Simulation summary

Within PET-OMAD-S (machine-learned potential), SiGe2P4 [No. 11] is found to have a formation energy of 0.18 eV/atom.
Within DFT (PBE), a neutral P-on-Ru antisite in LaRu2P2 [I4/mmm] (25-atom cell, from the pure elements) is found to have a ΔEf of 2.42 eV.
Within HSE06@PBE, the neutral O_{i} defect in α-silicon nitride (28-atom cell) is found to have a theoretical max. energy gap near EF of 5.559 eV and a theoretical E_gap (HOMO-LUMO) of 5.559 eV. Experimentally, undoped Si3N4 (P31c) has an optical gap of 5.6 eV (powder, diffuse reflectance edge).
Within PBEsol+D3(BJ), the (11-20) surface of wurtzite ZnS [P63mc] (7.6 Å film) is found to have an EA of 3.50 eV. As measured, ZnS (phase not stated) has an electron affinity of 3.9 eV (300 K).
The (100) surface of potassium hydrosulfide (KHS) [No. 11] (8.4 Å film) was studied in DFT (PBEsol), where its ionization potential equals 4.43 eV.
silicon carbide (SiC) [No. 119] (under +1% of biaxial strain in the (001) plane) was studied in HSE06 hybrid DFT, where its theoretical max. energy gap near EF equals 2.102 eV and its theoretical E_gap (HOMO-LUMO) equals 2.102 eV. Experiment gives unstrained SiC (8-layer polytype, P63mc) a band gap of 2.8 eV (optical).
The Co_{Pt} defect in Ir7Pt [No. 65] (1 in 4) was studied in r2SCAN meta-GGA, where its density of states N(E) averaged over approximately EF ± 0.4 eV equals 0.960 states/eV per atom, its spin polarization near EF equals 0.04 %, its net spin magnetic moment per cell equals 2.107 Bohr magnetons and its largest local spin magnetic moment μ_spin equals 2.025 Bohr magnetons.
The (110) surface of L10 NiFe (7.0 Å film) was studied in DFT (PBEsol), where its density of states N(E) averaged over approximately EF ± 0.2 eV equals 1.082 states/eV per atom, its spin polarization near EF equals -65.93 % and its largest local spin magnetic moment μ_spin equals 2.919 Bohr magnetons.